DFT results

At the PET-OMat-S (machine-learned potential) level, hcp Ag (space group P6₃/mmc) (at 1.5 GPa) shows an atomic volume of 17.5 Å³/atom. As measured, Ag (P63/mmc) at ambient pressure has a volume of 17.81 Å³/atom (diffraction).
At the PBEsol level, AlB₂N₃ (space group I4̄m2) (-0.8% biaxial strain in the (001) plane) shows a conduction-band effective mass of 0.43 m_e.
According to LDA, Al₃Cu (space group Pm3̄m) has an atomic volume of 14.3 Å³/atom.
According to PBEsol, InAl2PAs2 (space group I-4m2) (-0.75% biaxial strain in the (001) plane) has a lattice strain Δd/d_0 of the (001) planes of 0.817 %.
According to r2SCAN, RhIn3 (space group Pm-3m) has a ΔH_f of 0.00 eV/atom.
According to PBE, ZrTe (space group P6̄m2) has a Fermi velocity averaged over the Fermi surface of 2.748 10⁵ m/s.
At the PET-OMAD-S (machine-learned potential) level, NaCl-type InP shows an isotropic aggregate V_P of 4.689 km s⁻¹, a transverse acoustic velocity v_T in polycrystalline form of 2.523 km s⁻¹ and a Debye temperature Θ_D from the average sound velocity of 307.1 K. Experiment gives InP (F-43m) a longitudinal speed of sound of 5.16 km/s and a Debye temperature of 321 K. Experiment gives InP (zincblende, F-43m) a transverse speed of sound of 3.1 km/s (300 K).
According to PBEsol, epsilon-TaN (space group P6̄2m) (at 6 GPa) has a lattice constant a of 5.148 Å, a cell parameter along the c axis of 2.880 Å, a crystallographic density D_x of 14.69 g/cm³, an average nearest-neighbor distance of 2.066 Å, a shortest N–neighbor distance in the first coordination shell of 2.029 Å and a largest N–ligand distance in the first coordination shell of 2.140 Å. When TaN (ε, hexagonal, P-62m) at ambient pressure is measured, a = 5.191, c = 2.906 Å and the density is 13.8 g/cm³.
At the WC level, ordered Hf₀.₅Zr₀.₅N (space group P6̄m2) (remark: doubtful) shows a Fermi velocity averaged over the Fermi surface of 4.771 10⁵ m/s.
According to PBE, NaNCO (space group R3m) has a ΔH_f of -0.99 eV/atom. Measurements on it find a formation enthalpy of -405 kJ/mol (298.15 K, critically evaluated thermochemical data).
According to r2SCAN, anti-CdI2-type Ta₂C has a resistivity ρ at 300 K of 14.0 uOhm cm. Experimentally, it has a resistivity of 49 μΩ cm (293 K).
At the PBEsol level, omega-Hf shows a crystallographic density D_x of 13.86 g/cm³, an average nearest-neighbor distance of 2.914 Å, a lattice constant a of 4.919 Å, a cell parameter along the c axis of 3.061 Å and an average first-shell bond length around the Hf site of 3.134 Å. Measurements on Hf (α, hexagonal, P63/mmc) find a density of 13.31 g/cm³ (293 K).
At the SevenNet-0 (machine-learned potential) level, TlMgBi (space group P4/nmm) (remark: doubtful: it relaxed to a cell whose proportions differ from the given one's by over 8%) shows a ΔH_f of -0.15 eV/atom.
According to r2SCAN, half-Heusler HfPtGe (space group F-43m) (+2.4% uniaxial strain along [001]) has an atomic volume of 19.3 Å³/atom.
According to HSE06@PBE, spinel ZnIn₂O₄ has a theoretical energy band gap of 2.86 eV.
At the PBEsol level, cubic Mg₂Si (+1.5% uniaxial strain along [001]) shows a crystallographic density D_x of 1.997 g/cm³, an average nearest-neighbor distance of 2.746 Å, a shortest Mg–neighbor distance in the first coordination shell of 2.746 Å, a largest Mg–ligand distance in the first coordination shell of 2.746 Å and an average transverse strain of -0.248 %. As measured, unstrained Mg2Si (fluorite, Fm-3m) has a density of 1.95 g/cm³ (calculated from lattice constant).
At the optB88-vdW level, D022 NbAl₃ (+2% uniaxial strain along [110]) shows an average DOS within approximately ±0.2 eV of the Fermi level of 0.129 states/eV per atom.
At the PBEsol level, SrGaSnH (space group P3m1) (+0.8% biaxial strain in the (0001) plane) shows a minimum optical phonon frequency ω_min at the Γ point (imaginary modes negative) of 105.1 1/cm.
According to MEAM (force field), hcp Li (space group P63/mmc) (-3% uniaxial strain along [0001]) has an atomic volume of 20.9 Å³/atom. When unstrained Li (P63/mmc) is measured, the volume is 21.34 Å³/atom (78 K, diffraction).
At the HSE06 level, RbLaS₂ (space group R3̄m) shows a theoretical energy band gap of 3.49 eV. Experimentally, RbLaS2 (R-3m) has a band gap of 3.84 eV (doped, band edge in photoluminescence excitation).
At the PET-OMAD-S+D3(BJ) (machine-learned potential) level, beta-cristobalite SiO₂ (space group I4̄2d) (+2% biaxial strain in the (001) plane) shows a total energy per atom referenced to zero strain of 1.284 meV/atom and a mean biaxial stress (tension positive) of 0.709 GPa.
According to PBE, fluorite-type TiH₂ has an average DOS within approximately ±0.2 eV of the Fermi level of 0.585 states/eV per atom and a Fermi velocity averaged over the Fermi surface of 1.891 10⁵ m/s.
According to r2SCAN, rock-salt LaS (space group Fm3̄m) has an average DOS within approximately ±0.2 eV of the Fermi level of 0.551 states/eV per atom, a Fermi velocity averaged over the Fermi surface of 7.277 10⁵ m/s, a Drude plasma energy ħω_p averaged over directions of 5.822 eV and a (ρλ)_avg over directions of 11.30 10⁻¹⁶ Ω m².
According to PBEsol, CrB-type NiB (-2.4% biaxial strain in the (100) plane, other dimensions held) has an average DOS within approximately ±0.2 eV of the Fermi level of 0.269 states/eV per atom, a Fermi velocity averaged over the Fermi surface of 4.596 10⁵ m/s, a Drude plasma energy ħω_p averaged over directions of 4.911 eV, a (ρλ)_avg over directions of 11.19 10⁻¹⁶ Ω m², a total energy per atom referenced to zero strain of 19.89 meV/atom and a mean biaxial stress (tension positive) of -18.05 GPa.
According to r2SCAN, α-NaCoO₂ (-0.5% biaxial strain in the (0001) plane) (remark: doubtful) has a hole effective mass (harmonic mean over directions) of 3.326 m_e.
At the PET-OMat-S (machine-learned potential) level, W₂NbCN₂ (space group P3m1) shows a minimum optical phonon frequency ω_min at the Γ point (imaginary modes negative) of 103.4 1/cm.
At the PBE level, ordered LiI₀.₈₇₅Cl₀.₁₂₅ (space group Fm3̄m) (remark: doubtful: it includes the strain energy of another functional's geometry) shows a ΔH_f of -1.39 eV/atom.
At the PET-OMAD-S (machine-learned potential) level, BAlP₂ (space group P3m1) shows an atomic volume of 15.7 Å³/atom.
At the PBEsol on HSE06 bands+SOC level, AlBNP (space group P3m1) (-1% uniaxial strain along [1-100]) shows an isotropic average of the electron mobility at T = 300 K of 354.3 cm2/V·s, an electron mobility along the stress direction at 300 K of 292.6 cm2/V·s, an electron mobility μ_e at 300 K averaged over directions normal to the stress axis of 385.1 cm2/V·s, an isotropically averaged hole mobility (T = 300 K) of 249.8 cm2/V·s, a hole mobility parallel to the applied stress at 300 K of 469.0 cm2/V·s and a mean hole mobility transverse to the applied stress at 300 K of 140.2 cm2/V·s.
At the LAK level, wurtzite AlP shows a hole effective mass (harmonic mean over directions) of 0.478 m_e.
According to PBEsol, tetragonal perovskite PbTiO₃ (at 10 GPa) (remark: doubtful) has a conduction-band effective mass of 0.67 m_e.
According to PET-OMAD-S (machine-learned potential), cuprite Cu₂O (-0.5% biaxial strain in the (001) plane) has a total energy per atom referenced to zero strain of -0.008 meV/atom and a mean biaxial stress (tension positive) of 0.011 GPa.